First-principles data

Pb2CGe (#42) was studied in DFT (PBEsol), where its volume per atom equals 26.9 Å³ per atom.

BeZn3Se2Te2 (Pmm2) was studied in r2SCAN meta-GGA, where its volume per atom equals 24.1 Å³ per atom.

Within PET-MAD-S 1.6 (machine-learned potential), MgSc2O4 (#227) is found to have a volume per atom of 11.9 Å³ per atom.

Within HSE06 hybrid DFT, BaAuAgSnGe (#5) is found to have a volume per atom of 24.8 Å³ per atom.

BeCd2Se3 (#9) was studied in r2SCAN meta-GGA, where its volume per atom equals 24.2 Å³ per atom.

Within r2SCAN meta-GGA, TlInS (#156) is found to have a volume per atom of 28.4 Å³ per atom.

Within PET-MAD-S 1.6 (machine-learned potential), PbAg2S2 (#164) is found to have a volume per atom of 22.5 Å³ per atom.

Within r²SCAN+SOC, In2Ga2AlAs5 (#119) is found to have a volume per atom of 24.9 Å³ per atom.

Within PET-OMAD-S (machine-learned potential), Lu3Al (#221) is found to have a volume per atom of 23.9 Å³ per atom.

Within AM05, Ta2Nb2CN (#156) is found to have a volume per atom of 13.5 Å³ per atom.

MnSnF6 (#2) was studied in HSE06 hybrid DFT, where its volume per atom equals 16.2 Å³ per atom. As measured, MnSnF6 (R-3) has a volume of 14.93 Å³/atom (diffraction).

Hf2SnS4TeSe (#8) was studied in BEEF-vdW, where its volume per atom equals 27.4 Å³ per atom.